With BEEF-vdW, we obtain for Zr3InN in Pm-3m (-1% uniaxial strain along [001]) (remark: doubtful) an energy relative to the unstrained structure of -1.446 meV per atom. With MACE-MPA-0 (machine-learned potential), we obtain for trigonal LaRuN2 in No. 152 an incompressibility of 93 GPa. Calculations on Fe6Co in R-3m (at 4.5 GPa) with MACE-MPA-0 (machine-learned potential) yield an average volume per atom of 12 Å³/atom. With PET-MAD-S 1.6 (machine-learned potential), we obtain for tetragonal Fr2PdF5 in No. 123 (+1% equibiaxial strain in (001), other strain components zero) an energy relative to the unstrained structure of 0.786 meV per atom and a mean in-plane normal stress in the tension-positive convention of 0.573 GPa. When C9H6CrO3 (P21/m) is measured, a = 6.023, b = 10.94, c = 6.517 Å (single crystal, 100 K, single-crystal X-ray diffraction, on the paper's own axes). With HSE06+D3, we obtain for monoclinic C9H6CrO3 in No. 11 a lattice constant a of 6.012 Å, a unit-cell edge length b of 10.96 Å, a cell length c of 6.547 Å, a density ρ of 1.677 g/cm3, an average nearest-neighbor distance ⟨dNN⟩ of 1.144 Å and a lattice parameter β (conventional cell) of 100.6 °. With rSCAN, we obtain for monoclinic AgAlPbS4 in No. 5 a conduction-band effective mass of 0.27 m₀. Calculations on Sc2S2Te in Immm (+3% biaxial strain in the (001) plane) with GLLB-SC yield a theoretical minimum direct band gap of 2.501 eV. With LDA, we obtain for trigonal InAlBAs3 in No. 156 (P3m1 ordered phase, 50% dissimilar pairs) (remark: doubtful: it includes the strain energy of another functional's geometry) an E − E(P3m1 order, 33% unlike pairs) of -42.43 meV per atom. With r2SCAN, we obtain for tetragonal AgCu3Al3 in No. 107 (fixed AgCu3In3 cell) an electronic density of states near the Fermi level (within about 0.2 eV) of 0.342 states/eV per atom. With r2SCAN+D3(BJ), we obtain for rhombohedral ScSiTe3 in No. 148 a hole eff. mass (directional harmonic avg.) of 0.318 m₀. With BEEF-vdW, we obtain for rhombohedral C5N4 in No. 161 an average volume per atom of 16 Å³/atom. Calculations on tetragonal PS2 in No. 102 with rev-vdW-DF2 yield an average volume per atom of 28 Å³/atom. Calculations on rhombohedral SrPtCl6 in No. 166 with r2SCAN+rVV10 (remark: doubtful: it includes the strain energy of another functional's geometry) yield a formation energy from the elements of -1.5 eV atom⁻¹. With r2SCAN, we obtain for cubic Fr2NiF6 in No. 225 (biaxial ε∥ = +1.5%, (001) plane) an average volume per atom of 21 Å³/atom. With SevenNet-0 (machine-learned potential), we obtain for tetragonal ordered Cs0.5Rb1.5S in No. 115 a C44 of 3.19 GPa, a Hill-averaged Poisson ratio of 0.349, a polycrystalline longitudinal sound velocity of 2.662 km s⁻¹, a polycrystalline shear wave velocity of 1.283 km s⁻¹ and a Debye temperature (elastic) of 123.6 K. With vdW-DF3-opt2, we obtain for face-centered cubic Ar (1.5 GPa) an average volume per atom of 29 Å³/atom. Experiment gives InBO3 (R-3c) a band gap of 5.4 eV (powder). With HSE06@PBE, we obtain for calcite-type InBO3 a theoretical VBM–CBM gap of 4.6 eV. With HSE12s, we obtain for tetragonal Au2AgSn in No. 123 an average volume per atom of 19 Å³/atom. With MACE-MPA-0 (machine-learned potential), we obtain for triclinic C14H14Cl2N2OCd in No. 2 (remark: doubtful: it includes the strain energy of another functional's geometry) a formation energy from the elements of -0.3 eV atom⁻¹. With r2SCAN, we obtain for orthorhombic BaCoBi2 in No. 63 (ferromagnetic configuration) an average volume per atom of 29 Å³/atom. Calculations on orthorhombic CaIrP in No. 26 with HSE03 yield an electronic density of states near the Fermi level (within about 0.4 eV) of 0.472 states/eV per atom. With SevenNet-0 (machine-learned potential), we obtain for tetragonal FeIr3Ga2 in No. 123 (+2% equibiaxial strain in (110), other strain components zero) an energy relative to the unstrained structure of 17.04 meV per atom and a mean in-plane normal stress in the tension-positive convention of 9.089 GPa. Calculations on hexagonal LiZrPd2 in No. 194 with PBEsol yield a C33 of 242.3 GPa, a C44 of 44.03 GPa, a Hill-averaged Poisson ratio of 0.340, a polycrystalline longitudinal sound velocity of 4.809 km s⁻¹, a polycrystalline shear wave velocity of 2.365 km s⁻¹ and a Debye temperature (elastic) of 312.3 K. Calculations on orthorhombic HfIrAu in No. 63 with PBEsol yield a Debye temperature (elastic) of 246.2 K. With PET-MAD-S 1.6 (machine-learned potential), we obtain for monoclinic ordered Zr0.25Ti0.75Si0.75Ge0.25 in No. 6 an incompressibility of 132 GPa. With PBEsol, we obtain for rhombohedral Ni4CoCu3O8 in No. 166 (remark: doubtful) a magnetization M of 0.1 μB per atom. Calculations on trigonal Mg6Ag2Ga in No. 164 with PBEsol yield a formation energy from the elements of -0.1 eV atom⁻¹. With DD-RSH-CAM, we obtain for rhombohedral PbLaPSe in No. 160 a theoretical minimum direct band gap of 1.753 eV. As measured, C4H6N4O3S2 (P-1) at ambient pressure has a volume of 10.81 Å³/atom (100 K, diffraction). Calculations on triclinic C4H6N4O3S2 in No. 2 (1 GPa) with r2SCAN+D3(BJ) yield an average volume per atom of 10 Å³/atom. With r2SCAN, we obtain for orthorhombic LaCo2P in No. 65 (ferromagnetic configuration) (remark: doubtful: it includes the strain energy of another functional's geometry) a formation energy from the elements of -0.6 eV atom⁻¹. Calculations on tetragonal Co2Ag in No. 139 with r2SCAN (remark: doubtful: it relaxed to a cell whose proportions differ from the given one's by over 8%) yield an electronic density of states near the Fermi level (within about 0.2 eV) of 0.638 states/eV per atom, a mean magnitude of the group velocity on the Fermi surface of 4.450 10⁵ m/s, a near-EF spin polarization of -60.33 %, an isotropic shear modulus μ (Hill approximation) of 50.38 GPa, a Hill-averaged Young's modulus of 135.2 GPa and a C11 of 197.2 GPa. Calculations on tetragonal Ti5Co4Pt in No. 123 with SevenNet-0 (machine-learned potential) (remark: without LO-TO splitting) yield an ω_max(Γ) of 218 1/cm.